Calculated properties

| compound | symmetry | case | theory | remark | result | experiment |
|---|---|---|---|---|---|---|
| CoB | Pnma | (210) surface, slab: large | learned potential, on a structure that it relaxed and DFT didn't | - | fluorine adsorption energy predicted by a machine-learning interatomic potential on a structure optimised by the potential rather than by DFT -0.51 eV | - |
| Ca₃Pd₂ | R3̄ | - | r²SCAN | - | modulus of rigidity 19.4 GPa; Young modulus 50.4 GPa | - |
| PdAlF₆ | P1̄ | (1 1 0) slab | r²SCAN | - | CO bond distance in the adsorbed state 1.119 Å | - |
| CuHgBeAlTe₄ | I4̄ | - | HSE06 with spin-orbit coupling | - | computed energy gap 1.62 eV | - |
| SrRu₂Ge₂ | I4/mmm | (0 0 1) slab | r²SCAN | - | vacuum work function 1.90 eV | - |
| TaNb₂N₃ | P6̄m2 | dilute limit of Cu doping | PBEsol | - | E_sol(Cu) 2.29 eV; heat of solution of copper at its solubility limit 2.29 eV; misfit volume of Cu -2.1 Å^3; ΔH_sol(saturation) − ΔH_sol(elemental reference) 0.00 eV | - |
| CeCuZn7Co15S32 | Cm | no spin | r²SCAN | - | atomic volume 16.1 Å3/atom | - |
| BaSr2As2 | P-3m1 | (0001) surface | r²SCAN | on (0001), N next to Sr, H to As | final-state energy for NH₃ dissociation onto adjacent sites (r2SCAN) -0.09 eV | - |
| GaS | C2/m | (2 0 1̄) slab | r²SCAN | - | ionization energy 6.13 eV | GaS (P63/mmc): ionisation energy = 6.5 eV |
| Na₃Mo₈N₁₂ | C2/m | neutral N monovacancy, μ_N at the N-rich limit | r²SCAN | - | E_form 1.29 eV | - |
| Ag3In4O8 | R-3m | - | HSEsol | - | computed energy gap 0.00 eV | - |
| Ba₂Sr₂O(O₂)₃ | Pmma | - | r2SCAN+rVV10 | - | modulus of rigidity 38 GPa; Young modulus 98 GPa | - |
| RbNaCaLu₄O₈ | P2/c | - | r²SCAN | - | atomic volume 15.8 Å3/atom | - |
| γ-GaSe | - | - | rev-vdW-DF2 | - | enthalpy of formation -0.56 eV per atom | GaSe (P-6m2): formation enthalpy = -159 kJ/mol (298 K) |
| CaZn₃Ti₄O₁₂ | Im3̄ | - | r²SCAN | - | magnetic moment 0.00 μB/atom | - |
| Sr₂Th₃Ge₃C | P6₃/mcm | - | r²SCAN | - | density 7.79 g/cm³; E_coh per atom 5.20 eV per atom; DOS(EF) 0.06 per eV per atom | - |
| W₂NiPt₃ | Pm | - | r²SCAN | - | enthalpy of formation -0.27 eV per atom | - |
| ZrIr₂Pt | P4/mmm | (2 1 2) slab | r²SCAN | - | surface energy σ 2.72 J/m² | - |
| Ag₂Hg₂SiSe₃S₂ | C2 | - | evGW0 from r2SCAN | - | smallest direct gap from eigenvalue self-consistent GW0 1.39 eV | - |
| Sc₂RuGa | Fm3̄m | (1 1 0) slab | RPBE | on (110), next to Ru and Sc | final-state energy EFS for CH₄ dissociation (adjacent fragments, RPBE) -0.64 eV | - |
| MgRuS₂ | P3̄m1 | - | r²SCAN | - | modulus of rigidity 61 GPa; Young modulus 156 GPa | - |
| Ti₃W₄C₇ | P6₃/mmc | - | r²SCAN | - | modulus of rigidity 244 GPa; Young modulus 591 GPa | - |
| Li8Ca5MgSi4N12 | P2/m | - | r²SCAN | - | density 2.84 g/cm³; formation energy ΔEcp relative to the most competing phases 7 meV per atom; E_coh per atom 4.50 eV per atom | - |
| Mg₂SnGeN₄ | I4̄ | H interstitial | r²SCAN | may include the filling of a band | H–host binding energy for a single guest atom -1.84 eV | - |